Simulation summary

[r2SCAN+rVV10] Mg3In2Sn3As8 (P-42m): density = 4.72 g/cm³, energy above competing phases = 51 meV/atom, cohesive energy = 3.19 eV/atom
[r2SCAN, harmonic] L12 YAl3 (Pm-3m): lowest optical phonon at Γ (negative if imaginary) by r2SCAN = 181 cm⁻¹, highest phonon at Γ without the LO shift by r2SCAN = 302 cm⁻¹, lowest phonon among the waves that double the cell (negative if imaginary) by r2SCAN = 111 cm⁻¹, most imaginary phonon (negative, or 0 if there is none) by r2SCAN = 0 cm⁻¹, top of the phonon spectrum by r2SCAN = 308 cm⁻¹, mean phonon frequency by r2SCAN = 215 cm⁻¹
[r2SCAN] LiSrCaMg2AlN4 (P21/m): magnetic moment = 0.0 μB per atom
[PBEsol] lithium metagermanate (Li₂GeO₃) (C2/c): shear modulus = 83 GPa, Young's modulus = 201 GPa
[r2SCAN] AlCuGa (R-3m): density = 5.66 g/cm³, cohesive energy = 3.60 eV/atom, states at Fermi level = 0.265 per eV per atom
[HSE06] KPbBiTeO6 (R3): calculated band gap = 4.2 eV
[HSE06] ThTe2 (Pnma): calculated least direct gap = 0.53 eV, calculated band gap with spin-orbit coupling = 0.22 eV
[r2SCAN] niobium monophosphide (NbP) (P6₃/mmc), (10-12) face: surface energy = 1.9 J/m²
[r2SCAN] AlPtSm (Pnma), (101) face: surface energy = 1.2 J/m²
[r2SCAN] HfPd₂Zn (I4/mmm): density = 12.03 g/cm³, cohesive energy = 4.71 eV/atom, states at Fermi level = 0.272 per eV per atom
[r2SCAN] Ba₃Cr₂Mn₄O₁₈Sr₃ (P321): calculated band gap = 0.0 eV
[r2SCAN] AuBaGe (P6₃/mmc), (11-24) face: work function = 3.1 eV
[r2SCAN] Ti5V4C6 (C2/m): magnetic moment = 0.0 μB per atom
[r2SCAN+rVV10] Al₅Cd₂LiTe₁₀ (I-4): shear modulus = 17 GPa, Young's modulus = 43 GPa
[r2SCAN+rVV10] Cs₂HfS₄ (Pbca): density = 4.56 g/cm³, energy above competing phases = -10 meV/atom, cohesive energy = 4.49 eV/atom
[a search for surface states (r2SCAN)] BeF₂H₂O₆SSr₂ (C2) (remark: may differ on a face or cut of like energy): calculated semilocal surface band gap = 5.55 eV
[r2SCAN] AlF₇HLi₅ (P2₁3): volume = 9 Å³ per atom
[derived from HSE06, and from the study of a defect (r2SCAN, against HSE06's band edges)] hafnium titanate (HfTiO₄) (P-1), interstitial H (Hᵢ): formation energy of H⁺ at hydrogen's donor level = 1.80 eV
[r2SCAN] FMgO₅Sr₂Ta (Cm), (310) face: surface energy = 1.2 J/m²
[HSE06] calcium monotelluride (CaTe) (P6₃/mmc): calculated band gap = 2.8 eV; vs measured: CaTe (Fm-3m): optical gap 4.1 eV
[r2SCAN] YRu2 (P63/mmc): shear modulus = 41 GPa, Young's modulus = 115 GPa
[r2SCAN, with faces that a learned potential relaxed and DFT didn't] O₇Ru₂Sr₂ (Cmc2₁): formation energy of a 5 nm particle, from slabs that a learned potential relaxed and DFT didn't = -1.857 eV per atom
[RPA, on RPBE's structures] PtRu (P4/mmm), (001) face: adsorption energy of H in the RPA = -0.60 eV, adsorption energy of CO in the RPA = -1.61 eV, adsorption energy of H less that of CO in the RPA = 1.02 eV
[r2SCAN+rVV10] Mg2Cd2TeS3 (Pmn21): magnetic moment = 0.0 μB per atom
[r2SCAN+rVV10] Ge₁₂KLi₂NaP₁₂ (Pm): shear modulus = 22 GPa, Young's modulus = 53 GPa
[r2SCAN] KAs3O5 (C2/m): calculated least direct gap = 3.47 eV, calculated band gap with spin-orbit coupling = 3.40 eV
[HSEsol] CaZnGa4O8 (F-43m): calculated least direct gap = 4.47 eV, density = 5.64 g/cm³, energy above competing phases = 57 meV/atom
[the study of a defect in HSE06 (on r2SCAN's structures)] AlCs₃O₃ (C2/m), F substituting for O (F(O)): dopant donor level below the conduction-band bottom, by HSE06 = 0.24 eV, defect's acceptor level by HSE06, above the valence-band top = 3.95 eV, defect's deepest level by HSE06, from the nearer band edge = 0.24 eV
[r2SCAN] BaGeMg (P4/nmm): magnetic moment = 0.0 μB per atom
[r2SCAN] BPTi₂ (P6₃/mmc): bulk modulus = 163 GPa
[r2SCAN] KSeTe₂Th₂ (P-3m1), (0001) face: surface energy = 0.4 J/m²
[r2SCAN+rVV10] InGa7N8 (Cm): formation energy = -0.6 eV per atom